LaNiGa (P21/c): theory against experiment

Volume. Experiment gives 20.64 Å³/atom (diffraction). Calculations give 20.76 Å³/atom with r2SCAN, 20.92 Å³/atom with PBE and 20.4 Å³/atom with r2SCAN+rVV10.